DFT results

Formula  Symmetry  Case  Theory  Remark  top zone-centre optical mode [1/cm]  measured
Li5Cd4  P-3m1  -  DFT (PBEsol)  without LO-TO splitting  343  -
Rb4SSe  P4/mmm  +1% biaxial strain in the (001) plane, other dimensions held  vdW-DF-cx  without LO-TO splitting  162  -
HfNi3  Pm-3m  on the lattice of HfIr3  r2SCAN meta-GGA  without LO-TO splitting  144  -
Ca2Mg2SiGe  Pmc21  on the lattice of Sr2Mg2SiGe  MACE-MPA-0 (machine-learned potential)  without LO-TO splitting  231  -
Ba3SrCd2S6  Cm  -  DFT (PBEsol)  without LO-TO splitting  269  -
CuAlSe2  P42/m  -  r2SCAN+D3(BJ)  without LO-TO splitting  440  -
rocksalt TaO  -  on the lattice of TaC  MACE-MPA-0 (machine-learned potential)  without LO-TO splitting  296  -
RuPt  P4/mmm  +4.5% shear strain between [100] and [001]  vdW-DF-cx  without LO-TO splitting  225  -
YbHgSn  P63mc  -  r2SCAN meta-GGA  without LO-TO splitting  138  -
Na3TeF  Pm-3m  -2.4% biaxial strain in the (001) plane, other dimensions held  WC  without LO-TO splitting  291  -
Na5CuSb2  R-3m  -  DFT (PBEsol)  without LO-TO splitting  260  -
Co2PdPt5  I4/mmm  -1.2% uniaxial strain along [001]  MACE-MPA-0 (machine-learned potential)  without LO-TO splitting  228  -
MnIn  P6/mmm  -  SevenNet-0 (machine-learned potential)  without LO-TO splitting  242  -
BiSc3Se6  Pm  -  r2SCAN+D3(BJ)  without LO-TO splitting  289  -
Co2FeAl  Fm-3m  -3% biaxial strain in the (001) plane, other dimensions held  SevenNet-0 (machine-learned potential)  without LO-TO splitting  357  -
PbSi3CGe3  Pmm2  +1.2% biaxial strain in the (100) plane  HSE06 hybrid DFT  without LO-TO splitting  738  -
MgCdZn2S4  P-42m  -2% biaxial strain in the (001) plane  DFT (PBEsol)  without LO-TO splitting  368  -
Cu2NbAs2  P-3m1  -  MACE-MPA-0 (machine-learned potential)  without LO-TO splitting  236  -
InGa2Al3P6  Pmm2  -  r2SCAN meta-GGA  without LO-TO splitting  453  -
LaSc2Br3At6  Cm  -  PET-MAD-S 1.6+D3(BJ) (machine-learned potential)  without LO-TO splitting  233  -
K2AcYSe4  P2/m  -  r2SCAN meta-GGA  without LO-TO splitting  182  -
Hf4CoAg  P4/mmm  -  r2SCAN meta-GGA  without LO-TO splitting  172  -
TaRhIrAl  Pmmm  -  MACE-MPA-0 (machine-learned potential)  without LO-TO splitting  281  -
TaNb5As2P4  Imm2  -3% biaxial strain in the (001) plane, other dimensions held  PET-OMAD-S (machine-learned potential)  without LO-TO splitting  423  -
B5N2P2As  R3m  -  MACE-MPA-0 (machine-learned potential)  without LO-TO splitting  1002  -
ZnGeN2  R-3m  -  DFT (PBEsol)  without LO-TO splitting  628  ZnGeN2 (Pna21): highest zone-centre phonon 785.9 cm⁻¹ (single crystal, polarized micro-Raman)
diamond (C)  -  -2.4% uniaxial strain along [111]  DFT (PBEsol)  without LO-TO splitting  1380  unstrained C (diamond, Fd-3m): highest zone-centre phonon 1332 cm⁻¹ (single crystal, Raman)
Ti4Si3GeS4  I-42m  -  DFT (PBEsol)  without LO-TO splitting  473  -
SrZnO2  Pnma  at 4 GPa  PET-MAD-S 1.6+D3(BJ) (machine-learned potential)  without LO-TO splitting  665  -
Na3ZnF6  R3  -  r2SCAN meta-GGA  without LO-TO splitting  453  -
MnCo2AgN  P4/mmm  -  r2SCAN meta-GGA  without LO-TO splitting  628  -
Ti2ZrN3  I4/mmm  -  PET-OMAD-S (machine-learned potential)  without LO-TO splitting  598  -